Computed values

dimethylgermanium bis(dimethylamide) (120 °C)
functional: PySCF (B3LYP, small basis)
transition-state energy on oxide: 0.13 eV
energy of reaction on the oxide: -0.63 eV
log₁₀(selectivity for oxide): 14.3

YRu₃B₂ (P6/mmm)
functional: r2SCAN
net spin moment: 0.0 μ_B/atom

NaPbIO₆(0001) surface (P312)
functional: r²SCAN+rVV10
depth of the valence band maximum below the vacuum level in semilocal DFT: 6.72 eV
χ (semilocal DFT): 4.63 eV

Hf₅NiSb₂ (I4/mcm)
functional: r2SCAN
ΔHf: -0.5 eV/atom

KYTe₂ (R3̄m)
functional: r²SCAN+rVV10
density ρ: 4.55 g/cc
energy relative to competing phases: -161 meV atom⁻¹
cohesive energy (E_coh): 4.23 eV/atom

BaSbS₃ (P2₁/c)
functional: r²SCAN+rVV10
density ρ: 4.34 g/cc
cohesive energy (E_coh): 4.02 eV/atom

GeO₂ grown in a hydrogen ambient (10^0 bar, 1200 °C, anion share 0.9) with Al at a doping level of 10^16.7 cm⁻³ and given a post-growth anneal at 1000 °C
functional: VASP (PBEsol)
remark: hydrogen from H2 or its compound with the anion, whichever gives it the lower chemical potential
acceptor ionization energy EA: 0.112 eV

KAcRh₄As₄ (C2/m)
functional: r²SCAN+rVV10
net spin moment: 0.0 μ_B/atom

Pd₂PtSn₃ (P6₃/mcm)
functional: r2SCAN
V/N: 20 Å³ per atom

rock-salt YTe (Fm-3m), compare: structure
functional: LDA
V0 (LDA): 27.38 Å³ per atom
E_form calculated within the LDA: -1.420 eV/atom
experiment: volume = 28.57 Å³/atom (diffraction)

HF with O=C(O)C(F)(F)Cl at 170 °C and 15000 Pa
functional: PySCF (B3LYP, small basis)
remark: the pressure is the additive's, beside 1,000 Pa of HF
relative contribution of the additive-assisted pathway to the total nitride etch rate: 0.99
E(TS) on oxide with the co-reactant: 0.07 eV
log₁₀(nitride etch rate, nm/min): -0.73
common logarithm of the selectivity for the nitride: 4.73

LaCuOS (P4/nmm)
functional: HSE06
net spin moment: 0.0 μ_B/atom

K₃Bi₇Se₁₂ (P3̄)
functional: r²SCAN+rVV10
ΔHf: -0.6 eV/atom

Rh₂AlH₂ (I4/mmm)
functional: PBE
density ρ: 8.18 g/cc
energy relative to competing phases: 16 meV atom⁻¹
cohesive energy (E_coh): 4.30 eV/atom
density of states at the Fermi level: 0.32 per eV per atom

schiavinatoite (NbBO₄)
functional: r²SCAN+rVV10
net spin moment: 0.0 μ_B/atom

Li2PdO2 (Immm)
functional: r2SCAN
density ρ: 4.91 g/cc
energy relative to competing phases: -37 meV atom⁻¹
cohesive energy (E_coh): 4.08 eV/atom
experiment: density = 4.85 g/cm³ (Li2CuO2 type, single crystal, X-ray density, single-crystal X-ray diffraction)